DFT results

boron oxyfluoride (space group Cm) | r²SCAN+rVV10 (remark: without LO-TO splitting) | highest-frequency Γ mode without LO–TO splitting: 1354 cm⁻¹
Rb2ScSi4O10F (space group I4/m) | r²SCAN (remark: without LO-TO splitting) | highest-frequency Γ mode without LO–TO splitting: 1143 cm⁻¹
Sn3MnBa4O12 (space group Im-3m) | r²SCAN+U (remark: without LO-TO splitting) | highest-frequency Γ mode without LO–TO splitting: 746 cm⁻¹
CoMo2B2 (space group Immm) | r²SCAN (remark: without LO-TO splitting) | highest-frequency Γ mode without LO–TO splitting: 634 cm⁻¹
HfSnB2O6 (space group R-3) | r²SCAN (remark: has imaginary modes; without LO-TO splitting) | highest-frequency Γ mode without LO–TO splitting: 1246 cm⁻¹
strontium tantalum oxynitride (space group Ima2) | r²SCAN (remark: has imaginary modes; without LO-TO splitting) | highest-frequency Γ mode without LO–TO splitting: 984 cm⁻¹
W2ZnLi2O8 (space group P-1) | r²SCAN (remark: without LO-TO splitting) | highest-frequency Γ mode without LO–TO splitting: 914 cm⁻¹
RhSrTeO6 (space group P312) | r²SCAN (remark: without LO-TO splitting) | highest-frequency Γ mode without LO–TO splitting: 682 cm⁻¹
Sr2SiSe4 (space group Ama2) | r²SCAN+rVV10 (remark: without LO-TO splitting) | highest-frequency Γ mode without LO–TO splitting: 428 cm⁻¹
RbV5S8 (space group Cm) | r²SCAN+U (remark: without LO-TO splitting) | highest-frequency Γ mode without LO–TO splitting: 395 cm⁻¹
HgZnTe2 (space group I-42d) | r²SCAN+rVV10 (remark: without LO-TO splitting) | highest-frequency Γ mode without LO–TO splitting: 185 cm⁻¹
In4Ba5Te4S7 (space group Imm2) | r²SCAN+rVV10 (remark: without LO-TO splitting) | highest-frequency Γ mode without LO–TO splitting: 351 cm⁻¹
Pb2ZrTiO6 (space group Cm) | r²SCAN (remark: without LO-TO splitting) | highest-frequency Γ mode without LO–TO splitting: 718 cm⁻¹
CoSrOSe (space group P63mc) | r²SCAN (remark: without LO-TO splitting) | highest-frequency Γ mode without LO–TO splitting: 640 cm⁻¹
2H delafossite copper indium oxide | r²SCAN (remark: without LO-TO splitting) | highest-frequency Γ mode without LO–TO splitting: 723 cm⁻¹; vs experiment: CuInO2 (3-layer polytype, R-3m): highest zone-centre phonon 678 cm⁻¹ (powder, Raman)
NaCd4P3 (space group R-3m) | r²SCAN (remark: without LO-TO splitting) | highest-frequency Γ mode without LO–TO splitting: 271 cm⁻¹